Calculated properties

[HSEsol] LiSr2AgO4 (space group P4/mmm): volume per atom = 13.4 A^3/atom
[rSCAN] LaLuS2 (space group R3m): volume per atom = 22.7 A^3/atom
[PET-OMAD-S (machine-learned potential)] Cu6Si2N (space group Fm-3m): volume per atom = 11.6 A^3/atom
[DFT-LDA] hexagonal CrSi2, biaxially strained by -3% in the (0001) plane: volume per atom = 10.8 A^3/atom; vs observed: unstrained CrSi2 (P6422): volume = 12.02 Å³/atom (diffraction)
[DFT (PBEsol)] ZrPdGa (space group Cm): volume per atom = 16.7 A^3/atom
[r2SCAN meta-GGA] Rh3In (space group I4/mmm): volume per atom = 15.1 A^3/atom
[r²SCAN+rVV10+SOC] Ru2Al3 (space group I4/mmm), uniaxial strain ∥ [100]: +1%: volume per atom = 13.5 A^3/atom
[PET-MAD-S 1.6 (machine-learned potential)] La6Cd3In (space group Pmm2): volume per atom = 30.7 A^3/atom
[DFT-LDA] In2B4N3P3 (space group C222): volume per atom = 11.4 A^3/atom
[SevenNet-0 (machine-learned potential)] Ba3HfTi2O9 (space group P-3m1): volume per atom = 13.7 A^3/atom
[HISS] Co2Al2GaSi (space group Imma): volume per atom = 13.4 A^3/atom
[r²SCAN+SOC] Sr2PdCu (space group R3m): volume per atom = 32.3 A^3/atom
[r2SCAN meta-GGA] Pb2SiGe2C (space group P3m1): volume per atom = 23.7 A^3/atom
[PET-MAD-S 1.6 (machine-learned potential)] Cs2AuAs (space group Cmcm), +1.5% biaxial strain in the (001) plane: volume per atom = 37.7 A^3/atom
[r²SCAN+rVV10+SOC] MgAu2F8 (space group C2/m): volume per atom = 13.4 A^3/atom; vs observed: MgAu2F8 (P21/c): volume = 14.02 Å³/atom (diffraction)
[r²SCAN+D3(BJ)-ATM] zinc-blende CdSe: volume per atom = 28.5 A^3/atom; vs observed: CdSe (P63mc): volume = 28.05 Å³/atom (diffraction)
[r2SCAN meta-GGA] Rb2KIrCl6 (space group I4/m): volume per atom = 29.1 A^3/atom
[HISS] In3Ga2P3As2 (space group Imm2), biaxially strained by +2% in the (001) plane: volume per atom = 24.5 A^3/atom
[r2SCAN meta-GGA] ordered Sn0.125Si0.875 (space group P-43m): volume per atom = 21.7 A^3/atom
[DFT (PBEsol)] MoP2 (space group P-6m2): volume per atom = 16.0 A^3/atom
[PBEsol+SOC] MgSc2Ag (space group Fm-3m): volume per atom = 20.7 A^3/atom
[r2SCAN meta-GGA] low-pressure Mg3BN3, biaxially strained by +1.6% in the (10-10) plane: volume per atom = 12.6 A^3/atom; vs observed: unstrained Mg3BN3 (P63/mmc): volume = 12.46 Å³/atom (diffraction)
[MACE-MPA-0 (machine-learned potential)] LiFeZr2O6 (space group R3): volume per atom = 12.0 A^3/atom
[r²SCAN+D4] BeCd5Se2Te4 (space group P3m1): volume per atom = 30.6 A^3/atom
[PBEsol+D3(BJ)] B2NP (space group Pmn2_1): volume per atom = 8.5 A^3/atom
[r²SCAN+rVV10] RuIr2 (space group P-3m1): volume per atom = 13.9 A^3/atom
[DFT-LDA] CaIrCoSi2 (space group I-4m2): volume per atom = 15.3 A^3/atom
[HSE06+D3(BJ)] In4TeSeS2 (space group R3m): volume per atom = 28.0 A^3/atom
[r2SCAN meta-GGA] YGaAlN3 (space group P6_3mc): volume per atom = 13.2 A^3/atom
[r²SCAN+D3(BJ)] YVS4 (space group P-1): volume per atom = 24.3 A^3/atom
[DFT (PBEsol)] Mn2CoNi (space group I-4m2) (remark: doubtful): volume per atom = 10.7 A^3/atom
[DFT (PBEsol)] Pb5SSe3Te (space group I4mm), -2.25% uniaxial strain along [001]: volume per atom = 28.5 A^3/atom